AgAl in P4/nmm by r²SCAN+D3(BJ)+SOC → DOS within ~0.2 eV of E<sub>F</sub> 0.338 states/eV per atom
Nb2VSe4 in C2/m, (010) surface, 3.4 Å film by r2SCAN (remark: not the ground state) → DOS within ~0.2 eV of E<sub>F</sub> 0.270 states/eV per atom, spin polarization ratio near the Fermi energy 96.21 %, maximum atom-resolved spin moment 2.565 Bohr magnetons
CaMn<sub>2</sub>Sb<sub>2</sub> in P-3m1 by PBEsol (remark: not the ground state) → DOS within ~0.2 eV of E<sub>F</sub> 1.102 states/eV per atom, spin polarization ratio near the Fermi energy -39.28 %, maximum atom-resolved spin moment 2.952 Bohr magnetons [experiment: ordered moment 2.8 μB (trigonal CaAl2Si2-type, for Mn, neutron diffraction)]
Au<sub>3</sub>Cu<sub>3</sub>Ga in P6<sub>3</sub>/m, (0001)-oriented surface, t<sub>film</sub> = 6.7 Å by PBEsol → DOS within ~0.2 eV of E<sub>F</sub> 0.419 states/eV per atom